DFT results

Crystal  Symmetry  System  Functional  Remark  Result  observed
(010)-oriented monoclinic NiPdSi$_{2}$ surface  P2$_{1}$/m  d$_{slab}$ = 6.7 Å  r2SCAN  -  theoretical band gap 0.0 eV  -
LiBC5  Amm2  (010) surface, 15.3 Å film  PET-MAD-S 1.6 (machine-learned potential)  -  γ$_{surf}$ 3.6 J m-2  -
rutile-type iridium oxide  -  neutral H$_{i}$, 24-atom host supercell  PBE  -  maximum host-atom displacement 0.290 Å  -
CuPt-ordered GaInAs$_{2}$  R3m  Zn$_{In}$, -1% biaxial strain in the (0001) plane (cubic {111}), 25% Zn substitution  PBEsol  -  unit cell dimension a 4.118 Å; c-axis length 20.16 Å; average distance from the dopant site to its 4 nearest neighbors 2.438 Å; change in cell volume per atom -1.784 %  -
monoclinic Al$_{5}$NiCo  Cm  -  PBEsol  -  theoretical band gap 0.0 eV  -
2H-tungsten disulfide  P6$_{3}$/mmc  two-dimensional (2D) nanosheet, layer count 4  LDA  -  ionization energy 5.3 eV  WS2 (R3m): ionisation energy = 5.74 eV (film, 1 layer)
monoclinic Sn$_{2}$ZrS$_{6}$  C2/m  two-dimensional (2D) nanosheet, layer count 2  r2SCAN+D3(BJ)  -  electron affinity 5.7 eV  -
Mn3O4  I41/amd  neutral Mn vacancy (site 1 of 2), 28-atom cell  PBE  not the ground state  total spin moment per cell 44.99 Bohr magnetons; highest spin moment of any atom 3.855 Bohr magnetons  -
monoclinic Al$_{8}$P$_{3}$As$_{2}$Sb$_{3}$  Pm  -  PET-OMAD-S (machine-learned potential)  -  Hill-averaged shear modulus G$_{H}$ 33.74 GPa; Hill Young's modulus E$_{H}$ 86.22 GPa; highest zone-center phonon frequency of the computed cell 412.2 1/cm; ν$_{VRH}$ 0.278; theoretical Vickers hardness (H$_{v}$, empirical model) 5.095 GPa; polycrystalline longitudinal elastic wave velocity v$_{l}$ 5.552 km/s  -
orthorhombic Hf$_{3}$WSe$_{8}$  Pmm2  As$_{Se}$ (site 4 of 4), site fraction 1/16  r2SCAN+rVV10  -  unit cell dimension a 3.571 Å; b lattice parameter 12.68 Å; c-axis length 6.258 Å; average distance from the dopant site to its 3 nearest neighbors 2.620 Å; change in cell volume per atom -1.283 %  -
rhombohedral chromium(III) sulfide  R$\bar{3}$  neutral Vac$_{Cr}$ (site 2 of 3), supercell of 30 atoms, under chromium-rich conditions  SCAN  doubtful: it includes the strain energy of another functional's geometry  defect formation enthalpy ΔH$_{f}$ 4.2 eV  -
α-quartz SiO2  P3221  -  MACE-MPA-0 (machine-learned potential)  -  V/N 13 Å3/atom  volume = 12.58 Å³/atom (diffraction)
(010)-oriented monoclinic BiSb$_{3}$SeTe$_{5}$ surface  Cm  d$_{slab}$ = 4.3 Å  HSE06@PBE  -  theoretical band gap 2.1 eV  -
Ti  Fm-3m  neutral N interstitial, 27-atom cell  revTPSS  -  density of states within about 0.4 eV of the Fermi energy 1.527 states/eV per atom  -
CuBS2  I-42d  (110) surface, 5.3 Å film  PBE  -  ionization energy 5.6 eV  -
orthorhombic GeSi$_{3}$O$_{8}$  Cmmm  neutral Vac$_{Si}$ (site 1 of 2), 24-atom host supercell, chemical potentials taken from the elemental phases  PBE  -  defect formation enthalpy ΔH$_{f}$ 13.4 eV  -